DFT results

| crystal | symmetry | system | method | remark | result | experiment |
|---|---|---|---|---|---|---|
| Hf5CN4 | R-3m | (0001) plane strained biaxially by -3.6%, remaining dimensions unchanged | WC | - | DOS near EF (about ±0.2 eV) 0.264 states/eV per atom | - |
| RuSn2 | I4/mcm | 5 GPa | DFT-PBEsol | - | DOS near EF (about ±0.2 eV) 0.627 states/eV per atom | - |
| NaCl-type tin monoarsenide | - | - | DFT-PBEsol | - | DOS near EF (about ±0.2 eV) 0.329 states/eV per atom; mean Fermi speed 14.54 10⁵ m/s | - |
| Re3Se5Te | - | isolated sheet | DFT-r2SCAN | - | DOS near EF (about ±0.2 eV) 0.358 states/eV per atom | - |
| MnCoSn | P63/mmc | - | SCAN | - | DOS near EF (about ±0.2 eV) 0.410 states/eV per atom; spin polarization P close to the Fermi level -14.36 %; max. atomic spin moment ms 3.602 Bohr magnetons | - |
| ScAg2Mg | Fm-3m | biaxial ε∥ = -2.4%, (110) plane | DFT-PBEsol | - | DOS near EF (about ±0.2 eV) 0.649 states/eV per atom; mean Fermi speed 5.196 10⁵ m/s; E_strain 11.61 meV atom⁻¹; half-trace of the in-plane stress tensor (compression negative) -4.380 GPa | - |
| RuWO5 | I4mm | - | DFT-PBEsol | - | DOS near EF (about ±0.2 eV) 0.586 states/eV per atom; spin polarization P close to the Fermi level -9.71 %; max. atomic spin moment ms 0.383 Bohr magnetons | - |
| Fe2Co2Pd | R3m | - | AM05 | - | DOS near EF (about ±0.2 eV) 1.186 states/eV per atom; spin polarization P close to the Fermi level -73.73 %; max. atomic spin moment ms 2.769 Bohr magnetons | - |
| CoPd | Pm-3m | - | DFT-PBEsol | - | DOS near EF (about ±0.2 eV) 1.635 states/eV per atom; mean Fermi speed 2.394 10⁵ m/s; spin polarization P close to the Fermi level -88.18 %; max. atomic spin moment ms 2.025 Bohr magnetons; energy relative to the P-6m2 phase 104.1 meV atom⁻¹ | CoPd (alloy, Fm-3m): ordered moment = 2 μB (for Co, neutron diffuse scattering) |
| InAs | P4/mmm | on the lattice of InSb | PBEsol+D3(BJ) | - | DOS near EF (about ±0.2 eV) 0.510 states/eV per atom | - |
| Sn4PbGe3 | Pm | shear strain of +2.25% between the [010] and [001] directions | DFT-PBEsol | - | DOS near EF (about ±0.2 eV) 0.112 states/eV per atom; E_strain 0.807 meV atom⁻¹; shear stress component 0.371 GPa | - |
| GaYN2 | P4/mmm | - | PBE+SOC | doubtful: the average over energy may be far from the value at the Fermi level itself, and can even change the other way | DOS near EF (about ±0.2 eV) 0.143 states/eV per atom | - |
| AuHgPbP2 | Cm | -3.6% axial strain in the [001] direction | DFT-PBEsol | - | DOS near EF (about ±0.2 eV) 0.395 states/eV per atom; E_strain -0.386 meV atom⁻¹; axial stress under uniaxial loading (tensile positive) -0.456 GPa | - |
| Ag5InSnSb | Pmm2 | - | SCAN | - | DOS near EF (about ±0.2 eV) 0.274 states/eV per atom | - |
| Co5Pt3Ni2 | P4/mmm | - | rSCAN | - | DOS near EF (about ±0.2 eV) 0.976 states/eV per atom; spin polarization P close to the Fermi level -68.63 %; max. atomic spin moment ms 2.069 Bohr magnetons | - |
| half-Heusler LuAuSn | - | - | DFT-PBEsol | - | DOS near EF (about ±0.2 eV) 0.070 states/eV per atom | - |
| CoPt2NiSi4 | Pm | - | revPBE | - | DOS near EF (about ±0.2 eV) 0.255 states/eV per atom | - |
| NaMoSe3 | Pm-3m | - | r²SCAN+rVV10 | - | DOS near EF (about ±0.2 eV) 0.655 states/eV per atom | - |
| V2Se5 | I4/mmm | 6 GPa | DFT-r2SCAN | doubtful: the k-mesh, or the interpolation on it, may be too coarse | DOS near EF (about ±0.2 eV) 0.646 states/eV per atom | - |
| MnCo2Pd | P4mm | - | DFT (LDA) | doubtful: it relaxed to a cell whose proportions differ from the given one's by over 8% | DOS near EF (about ±0.2 eV) 1.385 states/eV per atom; mean Fermi speed 2.592 10⁵ m/s; spin polarization P close to the Fermi level -32.85 %; max. atomic spin moment ms 1.515 Bohr magnetons | - |
| HfCrCN | R3m | keeping the HfWCN lattice | DFT-PBE | - | DOS near EF (about ±0.2 eV) 0.438 states/eV per atom; mean Fermi speed 2.938 10⁵ m/s; spin polarization P close to the Fermi level 58.31 %; max. atomic spin moment ms 2.401 Bohr magnetons | - |
| TaNbMo2 | P2/m | - | LDA (VWN) | - | DOS near EF (about ±0.2 eV) 0.636 states/eV per atom; mean Fermi speed 6.274 10⁵ m/s | - |
| SnTiMoTe6 | Cm | - | LAK | doubtful | DOS near EF (about ±0.2 eV) 0.432 states/eV per atom | - |
| β-nickel sulphide | - | biaxial ε∥ = -1%, (0001) plane | RPBE | - | DOS near EF (about ±0.2 eV) 0.454 states/eV per atom | - |